DFT results

- Rh3LaSiB (P-6m2, #187): DFT-LDA total magnetic moment per atom 0.0 μB per atom
- In2SeS (R3m, #160), donors: 5, acceptors: 5, bias: 0.3: HSE06 with spin-orbit coupling, on the junction's k-mesh calculated SOC-included band gap of the junction's host crystal 1.56 eV
- VNbNiO6 (C2/m, #12): r2SCAN meta-GGA lowest optical phonon frequency at Γ 62 1/cm
- FeYB2 (Pnma, #62): r2SCAN meta-GGA bulk modulus B_0 134 GPa
- Heusler SnTiFe2: r2SCAN+rVV10 total magnetic moment per atom 0.0 μB per atom
- Cs3Ag (P-6m2): r2SCAN meta-GGA ΔH_f 0.0 eV per atom
- AgLaO3 (R-3c, #167): r2SCAN meta-GGA cell volume per atom 13 Å³ per atom
- WV6Ta3Ge2 (P3m1, #156): GGA-PBEsol cell volume per atom 14 Å³ per atom
- AlLaGeO5 (Pbam, #55): r2SCAN meta-GGA ΔH_f -2.9 eV per atom
- GeSi3 (R-3m, #166): r2SCAN meta-GGA cell volume per atom 21 Å³ per atom
- Hf2O3Se (P21, #4): DD-RSH-CAM with spin-orbit coupling calculated difference between the lowest direct and fundamental band gaps (E_dir − E_g) in DD-RSH-CAM 0.14 eV
- CoZn7Te8 (P-4m2, #115): r2SCAN+rVV10 ΔH_f -0.5 eV per atom
- Zn3Tl2S4(001) slab (Ibam, #72): r2SCAN+rVV10 specific surface energy 0.3 J/m²
- TcW2Ti (Pmma, #51), spin-orbit: if heavy: Ziman's formula (on r2SCAN's electron-phonon coupling, with PBEsol's spin-orbit correction) d ln ρ_e-ph/dT at T = 300 K (r2SCAN, SOC-corrected where applicable) 0.380 % per K
- NbPO2N2 (I41md, #109), temperature: 300: Boltzmann equation in r2SCAN directionally averaged lattice contribution to the thermal conductivity at 300 K (DFT, r2SCAN) 20.1 W/(m K), κ_lat along the lowest-conductivity axis (T = 300 K, BTE, r²SCAN) 18.52 W/(m K), anisotropy factor κ_lat(max)/κ_lat(min) at T = 300 K from the BTE with the r2SCAN meta-GGA 1.26, r2SCAN BTE mode-averaged phonon linewidth normalized by frequency at 300 K 0.77 %, relative coherence contribution to the lattice thermal conductivity at 300 K (BTE, r2SCAN) 1.69 %
- Be3Au4 (I4/mmm, #139): r2SCAN meta-GGA cell volume per atom 13 Å³ per atom
- ScSbS3 (Pnma, #62): r2SCAN meta-GGA electronic dielectric permittivity ε_el (r2SCAN meta-GGA) 7.97
- HgYBaLi5Sb4 (P3m1, #156): r2SCANh calculated bandgap energy 0.5 eV
- NbScMg2O6 (R3, #146): r2SCAN meta-GGA calculated smallest valence-to-conduction band separation at the same k-point 4.39 eV
- PtSn3S8 (P4332): HSE06+D3 cell volume per atom 21 Å³ per atom
- DyNaF4 (Pnma, #62), temperature: 300, mass of: Na, mass: 39.1: Boltzmann equation in PET-OMat, on a structure that the potential relaxed and DFT didn't, with Na's mass set to 39.1 relative coherence contribution to the lattice thermal conductivity at 300 K (BTE, machine-learned potential, mass of one element modified) 34.00 %, relative contribution of four-phonon processes to the scattering of heat-carrying modes at 300 K, from the Boltzmann transport equation with a machine-learned potential and one element's atomic mass modified 19.0 %, phonon MFP at 50% κ_L accumulation at 300 K from the MLIP-based BTE with the atomic mass of one element modified 3.7 nm, κ_L along a at 300 K (MLIP + BTE, one element's mass changed) 1.37 W/(m K), κ_L along b at 300 K (BTE, MLIP, one element's mass modified) 2.07 W/(m K), κ_lat,c (300 K, BTE, ML potential, mass substitution on one element) 1.05 W/(m K)
- HfBaSe3(21-30) slab (P63/mmc, #194): r2SCAN+rVV10 (remark: perhaps lowered by a distortion) specific surface energy 0.4 J/m²
- Na3AlNb2O6 (R-3m), (10-17) surface: r2SCAN meta-GGA (remark: may be polar) specific surface energy 1.5 J/m²
- CsRbZnPb (Pnma): HSE06 hybrid DFT calculated smallest valence-to-conduction band separation at the same k-point 0.55 eV, calculated energy gap including spin-orbit interaction 0.50 eV, ρ 4.63 g/cm^3, E_hull (compound itself excluded from the hull) 15 meV atom⁻¹
- Pb4HfTiO8 (P-4b2): r2SCAN meta-GGA calculated E_P at the smallest direct gap 0.04 eV
- Rh3GaO6 (R3, #146), temperature: 900, bands: hse06, carriers: electrons, doping: 19: r2SCAN's bands fitted to HSE06's (with spin-orbit coupling) bandgap of the input band structure (HSE06 with SOC) 2.88 eV
- InMg2AgTe4 (I-42m, #121): DD-r2SCANH with spin-orbit coupling DD-r2SCANH minimum direct gap minus fundamental gap 0.00 eV
- ilmenite-type LiTaO3 (R-3): HSE06 hybrid DFT calculated smallest valence-to-conduction band separation at the same k-point 6.14 eV, calculated energy gap including spin-orbit interaction 6.09 eV [measured: LiTaO3 (R3c): smallest direct gap = 4.9 eV (298 K), band gap = 4.64 eV (optical absorption edge)]
- Nb5Ti3Al3Li4O25 (Cm, #8): r2SCAN meta-GGA cell volume per atom 12 Å³ per atom
- Zn3Ge2As4P2H4 (I-42d, #122): r2SCANh electronic contribution to the dielectric constant 8.23, lowest optical phonon frequency at Γ 40 1/cm, ω_max(Γ) with LO–TO splitting 2271 1/cm
- NbCuCs2Te4 (Fddd, #70): r2SCAN meta-GGA ρ 4.76 g/cm^3, E_hull (compound itself excluded from the hull) 2 meV atom⁻¹, cohesive energy per atom 3.44 eV per atom
- NbMnBO5 (P-1, #2): r2SCAN+U modulus of rigidity 69 GPa, Young's modulus of elasticity 172 GPa